Calculated properties

In experiments on Cr(O2)F2 (P21/c), the volume is 12.49 Å³/atom (153 K, diffraction). When Cr(O2)F2 (C2/m) is calculated with r2SCAN+rVV10, the mean atomic volume is 12.0 Å^3/atom. When La6GeN4 (Cmcm) is calculated with r2SCAN, the mean atomic volume is 21.7 Å^3/atom. When Y3Zn2In (P4/mmm) is calculated with r2SCAN, the mean atomic volume is 23.9 Å^3/atom. Measurements on CuO (C2/c) find a volume of 9.85 Å³/atom (diffraction). We ran HSE06 on monoclinic copper(II) oxide and found that its mean atomic volume is 10.8 Å^3/atom. When K6OCl3 (R-3c) is calculated with r2SCAN+rVV10, the mean atomic volume is 30.6 Å^3/atom. When Ba3PtN (P21/m) is calculated with r2SCAN+rVV10, the mean atomic volume is 36.7 Å^3/atom. Measurements on ZrCl3 (C2/m) find a volume of 40.84 Å³/atom (diffraction). When zirconium trichloride (P63/mcm) is calculated with revPBE (remark: it relaxed far from the starting structure), the mean atomic volume is 46.6 Å^3/atom. When Cs2KNp2O7 (P21) is calculated with r2SCAN, the mean atomic volume is 18.5 Å^3/atom. When La3BCCl3 (P21/m) is measured, the volume is 22.15 Å³/atom (diffraction). When La3BCCl3 (P-1) is calculated with r2SCAN, the mean atomic volume is 22.3 Å^3/atom. Experiment gives Hf5Sn3 (P63/mcm) a volume of 21.79 Å³/atom (diffraction). When Hf5Sn3 (P63/mcm) is calculated with MS2, the mean atomic volume is 21.3 Å^3/atom. Experiment gives Ba6In5N (R-3c) a volume of 35.98 Å³/atom (293 K, diffraction). When Ba6In5N (R-3c) is calculated with r2SCAN, the mean atomic volume is 36.5 Å^3/atom. We ran r2SCAN+rVV10 on Ba2IrGe (Cm) and found that its mean atomic volume is 36.0 Å^3/atom.